Hf3Ba4Se10 (I4/mmm, No. 139) / PET-MAD-S 1.6 (machine-learned potential) / E_f: -1.95 eV/atom
Sn3ZnPb2S6 (C2/m, No. 12) / HSE / onset energy of strong light absorption (abs. coeff. 10/μm): 1.488 eV / reflectance at 589 nm: 46.81 % / refractive index at 589 nm: 4.878 / imaginary refractive index (589 nm): 1.461 / refractive index at 193 nm: 1.075 / imaginary refractive index (193 nm): 2.163
Rh3Ti5 (P4/mmm, No. 123) / GGA-PBEsol / E_f: -0.65 eV/atom
Cd2HgS2Se (R3m, No. 160) / Stillinger-Weber (force field) / wavenumber of the lowest-lying optical phonon at the Brillouin zone centre (negative if imaginary): 54.75 1/cm
CrWO6 (P4/nmm, No. 129) / GGA-PBEsol / lattice constant a: 5.076 angstrom / cell length c: 8.614 angstrom / mass density: 4.965 g/cm3 / mean NN distance: 1.747 angstrom
Al4InN2P3 (R3m, No. 160), biaxially strained by -1% in the (0001) plane / HSE / lattice constant a: 3.605 angstrom / cell length c: 45.03 angstrom / mass density: 3.378 g/cm3 / mean NN distance: 2.098 angstrom / smallest first-neighbour distance of phosphorus: 2.280 angstrom / longest P–X distance (X = first-shell neighbor): 2.527 angstrom
C6H4BrNO (P21, No. 4) / r²SCAN / calculated band-gap energy: 0.90 eV
montroydite (HgO) (Pnma), -0.8% biaxial strain in the (010) plane / HSE06+D3 / lattice constant a: 6.599 angstrom / b-axis length: 5.767 angstrom / cell length c: 3.595 angstrom / mass density: 10.51 g/cm3 / mean NN distance: 2.028 angstrom / smallest first-neighbour distance of mercury: 2.028 angstrom; vs experiment: HgO (Pnma): a = 6.612, b = 5.52, c = 3.521 Å (on the paper's own axes); unstrained HgO (Pnma): density 11.14 g/cm³ (298 K)
Li10SiP2Se12 (P42mc, No. 105) / HSE / calculated band-gap energy: 2.45 eV
HfSiC2 (R3m, No. 160), ε_[0001] = +1.5%, uniaxial / r²SCAN / lattice constant a: 3.290 angstrom / cell length c: 67.50 angstrom / mass density: 7.263 g/cm3 / mean NN distance: 1.992 angstrom / smallest first-neighbour distance of silicon: 1.894 angstrom / longest Si–X distance (X = first-shell neighbor): 1.996 angstrom
C14H24Si2 (C2/m, No. 12), at 2 GPa / HSE06+D3 / calculated minimum direct band gap: 5.612 eV / m_h* (harmonic average over directions): 2.228 mₑ
TlHg2CsTe4 (I222, No. 23) / TM / m_h* (harmonic average over directions): 0.569 mₑ
GeSn3S7Se (R3m, No. 160), constrained to the HfSn3S7Se lattice / r²SCAN / calculated band-gap energy: 0.97 eV
AlCuTi4 (P4/mmm, No. 123), biaxially strained by +1.5% in the (110) plane / LAK / calculated band-gap energy: 0.00 eV
BaSbAsO6 (P312, No. 149) / GW (G0W0@r²SCAN) / calculated minimum direct band gap: 5.798 eV
Al3Co4Cr (P4/mmm, No. 123) / GGA-PBEsol / E_f: -0.42 eV/atom